compound, symmetry, measured, method, bulk modulus [GPa]
Y2InSe, P63/mmc, -, DFT-r2SCAN, 66
Ba16MoGe16Si15, R3, -, DFT-r2SCAN, 51
Ce3AlC, Pm-3m, -, DFT-r2SCAN, 59
Al4C4Si, No. 62, "Al4C4Si (P63mc): bulk modulus = 182 GPa (powder, 295 K, energy-dispersive synchrotron X-ray diffraction to 6 GPa)", DFT-r2SCAN, 181
Li3Ni5O10, P1, -, r2SCAN+U+rVV10, 115
NOTi3, No. 161, -, DFT-r2SCAN, 229
In2IrSm, No. 63, -, r2SCAN+rVV10, 104
N2ZnZr, No. 33, -, r2SCAN+rVV10, 142